Simulation summary

Formula & Space group & System & experimental value & Functional & Result \\
\hline
Ge2 Ru1 & C2/m, monoclinic & at a pressure of 15 GPa & - & PET-OMAD-S (machine-learned potential) & lowest optical phonon at the zone centre (negative if imaginary) 135.4 cm⁻¹ \\
Ge2 Pb1 Si1 & Pmm2, orthorhombic & - & - & GGA-PBEsol & bulk modulus 56 GPa \\
Al2 Rh1 Ti1 & P-6m2, hexagonal & - & - & LDA & density of states within about 0.2 eV of the Fermi level 0.809 states/eV per atom; mean Fermi velocity 3.351 10⁵ m/s; shear modulus (Hill average) 75.97 GPa; Young's modulus (Hill average) 194.1 GPa; elastic constant C11 210.9 GPa; elastic constant C12 86.40 GPa \\
ZrTi2Ni3Si3 & P3m1 & +1.5% biaxial strain in the (0001) plane & - & HSE06 & calculated smallest direct gap 1.448 eV \\
Ge1 Pd1 Se4 & P2/m, monoclinic & - & - & r2SCAN+D3(BJ) & lowest optical phonon at the zone centre (negative if imaginary) 91.68 cm⁻¹ \\
Cu3 Sn1 & Pm-3m, cubic & - & Cu3 Sn1 (Cmcm): resistivity = 8.93 μΩ cm (polycrystal, 295 K, van der Pauw) & GGA-PBEsol & resistivity at 300 K 5.6 μΩ cm \\
Zr3GeO8 & Pmmm & - & - & r²SCAN & mean electronic relative permittivity 4.694; long-wavelength refractive index (mean over directions) 2.167 \\
Al2 Ga2 Lu1 Ti2 & Imm2, orthorhombic & - & - & PET-OMAD-S (machine-learned potential) & volume 17.1 Å³/atom \\